compound & space group & system & measured & functional & remark & result \\
\hline
TiPd2Zn & I4/mmm & Cd substituting for Zn, 11.1% Cd & - & HSE06 & doubtful: the average over energy may be far from the value at the Fermi level itself, and can even change the other way & DOS within ~0.4 eV of E_F 0.454 states/eV per atom \\
orthorhombic Y2ScRh3 (1 0 0) & Cmmm, #65 & 9.4 Å film & - & HSE06 & doubtful: it includes the strain energy of another functional's geometry & surface formation energy 1.48 J m-2 \\
Y4SnTe4 & C2/m & (010) surface, 6.4 Å film & - & PBEsol & - & surface formation energy 0.90 J m-2 \\
tetragonal AgSO4 & I-4, #82 & - & AgSO4 (beta, monoclinic CuSO4-related, P21/c): highest zone-centre phonon 1184 cm⁻¹ (powder, Raman spectroscopy) & MACE-MPA-0 (machine-learned potential) & doubtful: it relaxed to a cell whose proportions differ from the given one's by over 8%; without LO-TO splitting & ω_max(Γ) 914 cm⁻¹ \\
tetragonal Y3Zn & P4/mmm, #123 & - & - & r²SCAN & - & DOS within ~0.4 eV of E_F 1.205 states/eV per atom \\
rhombohedral CoIn4 & R-3m, #166 & point defect Ga_In (12-fold site), 1 in 28 & - & r²SCAN & - & lattice parameter a 6.973 angstrom; lattice parameter c 8.620 angstrom; average nearest-neighbor distance at the 12-coordinate dopant site 3.457 angstrom; per-atom volume change ΔV/V_0 -0.439 % \\
hexagonal Co2AsTe2 & P6_3/mmc, #194 & 2D slab, 3 layers & - & HSE06+D3(BJ) & - & DOS within ~0.2 eV of E_F 0.188 states/eV per atom \\
tetragonal TaMoN & P4/nmm, #129 & point defect Sb_Ta, 1 in 8 & - & r²SCAN & - & lattice parameter a 3.116 angstrom; lattice parameter c 7.838 angstrom; average nearest-neighbor distance at the 5-coordinate dopant site 2.524 angstrom; per-atom volume change ΔV/V_0 2.848 % \\
zero-dimensional perovskite Cs4PbBr6 & - & - & optical gap 3.94 eV (single crystal, 295 K, optical absorption) & DD-RSH-CAM & - & calculated max. energy gap near E_F 6.291 eV; calculated HOMO-LUMO gap 6.291 eV \\
tetragonal Ta4Mo5 & I4/mmm, #139 & - & - & r²SCAN+SOC & - & DOS within ~0.2 eV of E_F 0.590 states/eV per atom \\
cubic K2SrNiN6O12 & Fm-3, #202 & point defect Sr_K⁰, 44-atom cell & - & DD-RSH-CAM & - & calculated max. energy gap near E_F 3.719 eV; calculated HOMO-LUMO gap 0.000 eV; total spin moment m_s of the cell 3 μ_B; maximum spin magnetic moment on a single atom 1.764 μ_B \\
orthorhombic Y5Co2Cu & Fmmm, #69 & - & - & HSE03 & - & DOS within ~0.4 eV of E_F 0.823 states/eV per atom \\